First-principles data

Crystal  Space group  Case  experiment  Functional  Remark  Result
C8TaTi6W  P2/m  -2.25% [010] uniaxial strain  -  LAK  -  density of states within about 0.4 eV of the Fermi energy 0.225 states/eV per atom
orthorhombic tridymite (silicon(IV) oxide)  C222_1  biaxial ε_∥ = -0.75%, (001) plane  unstrained SiO2 (amorphous, fused silica): band gap 9.0 eV (298 K)  HSE06@PBE  -  theoretical band gap 7.43 eV
magnesium germanium nitride  Pna2_1  using the MgSiN2 cell parameters  -  PBEsol  -  static dielectric constant 8.1
CsCl-type TiZn  -  biaxial ε_∥ = +0.8%, (001) plane  -  PET-MAD-S 1.6 (machine-learned potential)  -  volume per atom 15.3 Å^3/atom
AlN3Sc2  Cm  -  -  MACE-MPA-0 (machine-learned potential)  -  E_form -1.60 eV per atom
AlAs3In6P4  R3m  -  -  LAK  -  theoretical E_g^dir 1.166 eV
Pt2CoNiSi4  Pm  -  -  MACE-MPA-0 (machine-learned potential)  without LO-TO splitting  highest optical phonon frequency at Γ 418 cm-1
Al4AsB4N7  Pmm2  -  -  rev-vdW-DF2  -  hole conductivity effective mass (directional harmonic mean) 0.402 mₑ
ordered Ga0.5Al0.5N  Cm  biaxial ε_∥ = -2%, (100) plane  -  PBEsol  -  volume per atom 10.6 Å^3/atom
W2S3Se  P3m1  -  -  PBE+D3(BJ)  -  E_form -0.86 eV per atom
Pt3S2Se4  Cm  -1% [001] uniaxial strain  -  LDA  -  volume per atom 18.2 Å^3/atom
LiPd2Sn  Fm-3m  -  volume 15.36 Å³/atom (diffraction)  PW91  -  volume per atom 16.2 Å^3/atom